marcasite-type RuAs2 in Pnnm
functional: DFT (r2SCAN)
calculated electronic band gap: 0.57 eV
expt.: band gap = 0.69 eV (powder, temperature-dependent resistivity)

rhombohedral CsBiF4 in R-3m
functional: HSE06@PBE
calculated electronic band gap: 6.10 eV

trigonal Sn2GeTe3 in P-3m1, uniaxially strained by +0.8% along [1-100]
functional: LAK
remark: doubtful: the gap is so narrow that the bands may be crossed or inverted
calculated electronic band gap: 0.05 eV

Cd2AsCl in P3m1, -2% uniaxial strain along [0001]
functional: PW91
calculated electronic band gap: 0.00 eV

rhombohedral Cs2ZrBr3I3 in R3m, (0001) in-plane biaxial strain of +2%
functional: TPSS
calculated electronic band gap: 2.22 eV

hexagonal Ba4Nb2O9 in P63/m, (0001)-plane biaxial strain: +2.4%, cell clamped out of plane
functional: PBE0
calculated electronic band gap: 5.89 eV

cubic Rb3Bi
functional: DFT (PBEsol)
remark: doubtful: the gap is so narrow that the bands may be crossed or inverted
calculated electronic band gap: 0.08 eV

tetragonal Pb3ZrTi2O9 in P4mm, (001)-plane biaxial strain: +2.25%, cell clamped out of plane
functional: B3LYP
calculated electronic band gap: 3.46 eV

cubic Li3PbGaTe4 in P-43m
functional: hybrid DFT (HSE06)
calculated electronic band gap: 1.05 eV

Ga2AlSb3 in Pm
functional: DFT (r2SCAN)
calculated electronic band gap: 0.69 eV

monoclinic ordered H2Mg0.5Cd0.5O2 in C2/m
functional: HSE06@PBE
calculated electronic band gap: 4.07 eV

ScTeCl, 2D slab
functional: HSEsol
calculated electronic band gap: 1.60 eV

HfZrO4 in I-4m2
functional: DFT (r2SCAN)
calculated electronic band gap: 4.62 eV

Pb3HfZr2O9 in Cmmm
functional: HSE06@PBE
calculated electronic band gap: 3.55 eV

trigonal In5AlP4As2 in P3m1, (0001) in-plane biaxial strain of -1%
functional: HSE06@PBE
calculated electronic band gap: 1.13 eV

tetragonal ScTaO4 in P-4m2
functional: r2SCAN0
calculated electronic band gap: 5.21 eV

cubic TiB in Fm-3m, on the lattice of TiC
functional: DFT (PBEsol)
calculated electronic band gap: 0.00 eV
expt.: unstrained TiB (Pnma): band gap = 0 eV (a metal, no gap)

NaNbCl6, 2D slab, -3% in-plane biaxial strain
functional: HSE06@PBE
calculated electronic band gap: 3.95 eV

rhombohedral Al3V3N8 in R-3m, (0001) in-plane biaxial strain of -4.5%
functional: hybrid DFT (HSE06)
remark: doubtful: the step to a band edge, which was taken from another method's bands, may not hold here
calculated electronic band gap: 0.91 eV

cubic CsGeCl3 in Pm-3m, constrained to the CsGeBr3 lattice
functional: SCAN
calculated electronic band gap: 1.65 eV

monoclinic ordered Sc0.25Ga0.5Al0.25N in Pm
functional: HSE03
calculated electronic band gap: 3.60 eV

tetragonal MnCuAg2 in P4/mmm
functional: DFT (PBE)
remark: not the ground state
calculated electronic band gap: 0.00 eV

orthorhombic TaTi3Si2Ge2 in Pmmm, (100) in-plane biaxial strain of -3%
functional: DFT (PBE)
calculated electronic band gap: 0.00 eV

RhCo3 in Cmmm
functional: DFT (r2SCAN)
calculated electronic band gap: 0.00 eV

tetragonal RbScCuN2 in P-4m2
functional: DFT (r2SCAN)
calculated electronic band gap: 0.00 eV

tetragonal AsMnO3 in I4mm
functional: r2SCAN+rVV10
calculated electronic band gap: 0.00 eV

Pb2ZrTiO6 in R3m
functional: hybrid DFT (HSE06)
remark: doubtful: the step to a band edge, which was taken from another method's bands, may not hold here
calculated electronic band gap: 4.07 eV

BaSrZrSnO6 in F-43m
functional: HSE06@PBE
calculated electronic band gap: 6.12 eV

tetragonal SrAgSF in P4/nmm, -3.6% [001] uniaxial strain, lateral dimensions fixed
functional: HSE06@PBE
calculated electronic band gap: 2.48 eV

rhombohedral GeS in R3m, (0001) in-plane biaxial strain of -4.5%
functional: DFT (LDA)
calculated electronic band gap: 0.00 eV
expt.: unstrained GeS (Pnma): band gap = 1.6 eV

rhombohedral K5CuSb2 in R-3m, (0001) in-plane biaxial strain of +1.2%
functional: PBEsol0
calculated electronic band gap: 2.05 eV

rhombohedral ordered Sc0.5Al0.5N in R-3m, (10-10) in-plane biaxial strain of -1%
functional: DFT (PBE)
calculated electronic band gap: 0.70 eV